First-principles data

| crystal | space group | case | experimental value | theory | result |
|---|---|---|---|---|---|
| Ir$_{4}$NiRu$_{4}$ | I4/mmm, No. 139 | (110) facet, 11.3 Å thick film | - | DFT-PBEsol | theoretical energy band gap 0.0 eV |
| A15 Nb$_{3}$Rh | - | - | volume 16.73 Å³/atom (diffraction) | DFT-HSE06 | cell volume per atom 17 Å^3/atom |